Formula, Space group, Theory, Result, lab value
LuFeO3, "Fddd, no. 70", r²SCAN+U, largest atomic magnetic moment 3.98 Bohr magnetons; magnetisation μ0M 0.00 T; magnetic energy difference ΔE = E_other − EFM (lowest-energy other order) -7 meV per magnetic atom, "LuFeO3 (P63cm): ordered moment 2.84 μB (for Fe, at 6 K, by neutron diffraction, on a bulk sol-gel sample); LuFeO3 (orthoferrite, Pnma): saturation magnetisation 0.0119 T (weak net moment of canted antiferromagnet)"
Be2PdS3, "P-4m2, no. 115", r²SCAN, E_form -1.0 eV atom⁻¹, -